Simulation summary

r²SCAN gives GaAlO3 [R3c] a shear modulus of 132 GPa and a Young's modulus of 336 GPa.

r²SCAN predicts that lead sulfate [I-42m] has an energy above competing phases of 10 meV/atom.

r²SCAN predicts that gadolinium oxyhydroxide [P212121] has a calculated band gap of 4.95 eV.

r2SCAN+rVV10 gives NaInS2 [P2/m] a formation energy of -1.08 eV per atom.

r²SCAN gives TaNbReB [Cmcm] a magnetic moment of 0.00 μB per atom.

r²SCAN gives ErPd2In [Fm-3m] a formation energy of -0.91 eV per atom.

r²SCAN predicts that Li4CaZnFe4O10 [Cm] has a calculated band gap of 2.41 eV.

r²SCAN predicts that SrCd2In2 [I4/mmm] has a volume of 27.5 Å³ per atom.

r2SCAN+rVV10 predicts that SrZrSiO5 [C2/c] has a volume of 13.4 Å³ per atom.

r2SCANh predicts that lead tetrafluoride [I4/mmm] has a calculated least direct gap of 4.08 eV, a density of 6.47 g/cm³ and an energy above competing phases of 10 meV/atom. In the lab, it shows a density of 6.7 g/cm³ (293 K).

HSE06 gives wolframite indium niobate a calculated least direct gap of 5.02 eV, a density of 6.26 g/cm³ and an energy above competing phases of -44 meV/atom.

r2SCAN+U predicts that Ag2CrF6 [C2] has a volume of 14.1 Å³ per atom.

r2SCAN+U predicts that Li3Co2RuO6 [C2] (remark: the magnetic order is undecided) has a magnetic moment of 0.00 μB per atom.

HSE06 predicts that BaSrIrH5 [P4/nmm] has a calculated least direct gap of 0.83 eV.

r²SCAN predicts that BiIrTe [Pmn21] has a calculated band gap of 0.00 eV.

PBE gives Sr3OsO6 [P21/c] a formation energy of -2.21 eV per atom.

r²SCAN predicts that KZnSb [P63/mmc] has a calculated band gap of 1.01 eV.

r2SCAN+U gives FeCrO2 [R-3m] a magnetic moment of 1.55 μB per atom.

r²SCAN predicts that Zr3Os3AlSi2 [P-62m] has a density of 10.58 g/cm³, an energy above competing phases of -12 meV/atom, a cohesive energy of 6.87 eV/atom and a states at Fermi level of 0.29 per eV per atom.

r²SCAN predicts that lead metasilicate [R-3] has a volume of 16.6 Å³ per atom. In experiments on PbSiO3 (P2/c), the volume is 14.79 Å³/atom (diffraction).

r2SCAN+U predicts that InCrF3 [P4/mmm] has a calculated least direct gap of 1.73 eV.

r2SCAN+rVV10 predicts that KNa2BiF6 [Pc] has a density of 5.02 g/cm³, an energy above competing phases of 42 meV/atom and a cohesive energy of 3.96 eV/atom.

r²SCAN predicts that MnSnF6 [R-3] has a density of 4.13 g/cm³, an energy above competing phases of -90 meV/atom and a cohesive energy of 4.29 eV/atom. Experimentally, it has a density of 3.98 g/cm³ (LiSbF6 type, pycnometry).

r2SCANh predicts that Ca2SnS4 [Pnma] has a formation energy of -1.64 eV per atom.

r2SCAN+rVV10 gives Rb4PdC16Br6 [Cm] a volume of 19.4 Å³ per atom.

r²SCAN gives CsCl-type TiTc a volume of 14.8 Å³ per atom. When TiTc (Pm-3m) is measured, the volume is 15.04 Å³/atom (diffraction).

r²SCAN gives Cs4AgAu3 [P4/mmm] a volume of 40.0 Å³ per atom.

r2SCAN+rVV10 predicts that CaHAsO4·2H2O [Cc] has a density of 2.84 g/cm³, an energy above competing phases of 1 meV/atom and a cohesive energy of 4.22 eV/atom. In the lab, CaHAsO4·2H2O (Cc) shows a density of 2.754 g/cm³ (pharmacolite, single crystal, 288 K, artificial crystals).

PBE gives BaCuScSe3 [Cmcm] a calculated band gap of 0.64 eV.

HSE06 gives RbLi2YSb2 [P-3m1] a calculated least direct gap of 1.62 eV.

r2SCAN+rVV10 predicts that SrCrP [P4/nmm] has a formation energy of -0.79 eV per atom.

r²SCAN predicts that Na5VO4(SO4) [Pmn21] has a volume of 15.3 Å³ per atom.